DFT results

KZnP in P63/mmc by r2SCANh -> theoretical band gap 1.9 eV
tetragonal Sr<sub>2</sub>Ca<sub>2</sub>SbBiO in I4mm, no. 107, +2% uniaxial strain along [001] by MS-PBEl -> theoretical band gap 1.1 eV
orthorhombic La<sub>3</sub>AsS<sub>2</sub> in Immm, no. 71 by HSE06 hybrid DFT -> theoretical band gap 0.0 eV
cubic YHfIrZn in F-43m, no. 216 by r2SCAN meta-GGA -> theoretical band gap 0.0 eV
HfZrW4 in F-43m by optB88-vdW -> theoretical band gap 0.0 eV
trigonal AgAlSe<sub>2</sub> in P3m1, no. 156 by EV93 -> theoretical band gap 1.4 eV; vs measured: AgAlSe2 (I-42d): band gap 2.55 eV
monoclinic GeTiO<sub>4</sub> in Cc, no. 9, +1% biaxial strain in the (100) plane by r2SCAN+D3(BJ)-ATM+SOC -> theoretical band gap 4.7 eV
tetragonal NiAu<sub>2</sub> in I4/mmm, no. 139 by HSE06 hybrid DFT -> theoretical band gap 0.0 eV
NaClF2 in P63/mmc by evGW0@PBEsol -> theoretical band gap 7.2 eV
rhombohedral W<sub>4</sub>Ru<sub>3</sub> in R3m, no. 160 by DFT (PBEsol) -> theoretical band gap 0.0 eV
orthorhombic BeTa in Cmcm, no. 63 by PBEsol+SOC -> theoretical band gap 0.0 eV
trigonal CsKSbF<sub>6</sub> in P3m1, no. 156, on the lattice of CsKBiF6 by HSE06 hybrid DFT -> theoretical band gap 0.0 eV
orthorhombic TiVWCo in Imm2, no. 44 by HSE06 hybrid DFT -> theoretical band gap 0.0 eV
Pb3Sn2S3Se2 in R3m, at 2 GPa by revPBE0+SOC -> theoretical band gap 0.9 eV
orthorhombic Au<sub>3</sub>In in Pmm2, no. 25 by HSE06 hybrid DFT -> theoretical band gap 0.0 eV
monoclinic MgGeP<sub>2</sub>O<sub>8</sub> in C2/m, no. 12, +2% uniaxial strain along [001], other dimensions held by HSE06 hybrid DFT -> theoretical band gap 5.5 eV